When LaNbO4 (C2/c) is measured, the optical gap is 4.35 eV (from a fit that allows for excitons, at an unstated temperature, by diffuse reflectance, on a powder). PBE predicts that LaNbO4 [P-4m2, tetragonal] has a computed bandgap of 1.38 eV.

As measured, CrSb2 (Pnnm) has a band gap of 0.1 eV (single crystal, activated resistivity). WC gives CuAl2-type CrSb2 (FM) a computed bandgap of 0.00 eV.